DFT results

crystal & symmetry & case & functional & remark & result & observed \\
\hline
LaRh2In3 & No. 191 & - & r2SCAN & - & DOS within ~0.4 eV of EF 0.696 states/eV per atom; highest zone-center phonon frequency of the computed cell 241.4 cm^-1 & - \\
TaTi2AlB8 & P6/mmm & - & MS2 & - & DOS within ~0.4 eV of EF 0.210 states/eV per atom & - \\
Cu4AlGaS6 & Cm & -1.2% biaxial strain in the (001) plane & LDA & - & DOS within ~0.4 eV of EF 0.500 states/eV per atom & - \\
monoclinic Pt3Si & - & - & HSE06 & - & DOS within ~0.4 eV of EF 0.196 states/eV per atom & - \\
FeVO4 & No. 22 & - & r2SCAN & - & DOS within ~0.4 eV of EF 0.149 states/eV per atom; highest zone-center phonon frequency of the computed cell 832.6 cm^-1; largest local spin magnetic moment μ_spin 3.811 Bohr magnetons & FeVO4 (P-1): ordered moment = 4.51 μB (for Fe, the largest of three sites, along the ellipse's major axis, at 2 K, by neutron diffraction) \\
Ba2P & No. 139 & - & PBEsol & doubtful & DOS within ~0.4 eV of EF 0.577 states/eV per atom & - \\
Ba2Br5 & Ibam & -0.75% biaxial strain in the (001) plane & optPBE-vdW & - & DOS within ~0.4 eV of EF 0.247 states/eV per atom; strain energy per atom 0.719 meV/atom; average in-plane stress (tensile positive) -0.421 GPa & - \\
TiSnS2Se2 & No. 1 & - & LDA & - & DOS within ~0.4 eV of EF 0.308 states/eV per atom & - \\
ZrRhSi & Pnma & - & HLE17 & - & DOS within ~0.4 eV of EF 0.734 states/eV per atom & - \\
MgOsO4 & No. 13 & - & HSE06 & - & DOS within ~0.4 eV of EF 0.257 states/eV per atom & - \\
HfZrPt4Ni2 & I4/mmm & - & WC & - & DOS within ~0.4 eV of EF 0.346 states/eV per atom & - \\
Mg2Y6Ga3Si & No. 107 & biaxially strained by -1.6% in the (001) plane & HISS & - & DOS within ~0.4 eV of EF 0.454 states/eV per atom; strain energy per atom 3.914 meV/atom; average in-plane stress (tensile positive) -1.495 GPa & - \\